Q: What does r2SCAN give for InLu₃S (space group Pm3̄m, cubic)?
A: The calculated bandgap is 0.00 eV.

Task: estimate the GAM result for Ga₄SrBa₃Si₄ (space group P6̄m2, hexagonal).
Answer: ΔH_f -0.17 eV/atom

Task: estimate the PET-MAD-S 1.6 (machine-learned potential) result for Mo3C2 (space group C2/m).
Answer: ΔH_f -0.09 eV/atom
Experimentally, Mo3C2 (phase not stated) has a formation enthalpy of -64 kJ/mol.

Task: estimate the r²SCAN+SOC result for beta-W-type InNb₃ (+0.5% isotropic strain within the (110) plane).
Answer: volume per atom 18.7 Å³/atom
In the lab, unstrained InNb3 (Pm-3n) shows a volume of 18.64 Å³/atom (diffraction).

Task: estimate the MACE-MPA-0 (machine-learned potential) result for Mg6RhIn2 (space group P-62m).
Answer: arithmetic mean of the Voigt and Reuss shear moduli 20.72 GPa, Young's modulus E in the Hill approximation 53.64 GPa, elastic stiffness coefficient c11 84.74 GPa, elastic stiffness coefficient c12 32.91 GPa, elastic stiffness coefficient c13 28.13 GPa and elastic stiffness coefficient c33 54.11 GPa

Task: estimate the PBEsol result for NiCuAl2 (space group R3m).
Answer: elastic stiffness coefficient c13 81.06 GPa, elastic stiffness coefficient c33 259.4 GPa, elastic stiffness coefficient c44 60.88 GPa, isotropic Poisson ratio (VRH) 0.313, speed of sound (longitudinal, polycrystalline) 5.933 km/s and transverse wave speed c_T in a polycrystalline solid 3.094 km/s

Q: What does HSE06 give for V₃Te (space group Pm3̄m, cubic)?
A: The density of states within about 0.2 eV of the Fermi energy is 0.546 states/eV per atom and the mean Fermi speed is 3.920 10⁵ m/s.

Task: estimate the r2SCAN result for Al₂B₃P₄N (space group R3m, rhombohedral).
Answer: minimum optical phonon frequency ω_min at the Γ point (imaginary modes negative) -180.2 cm-1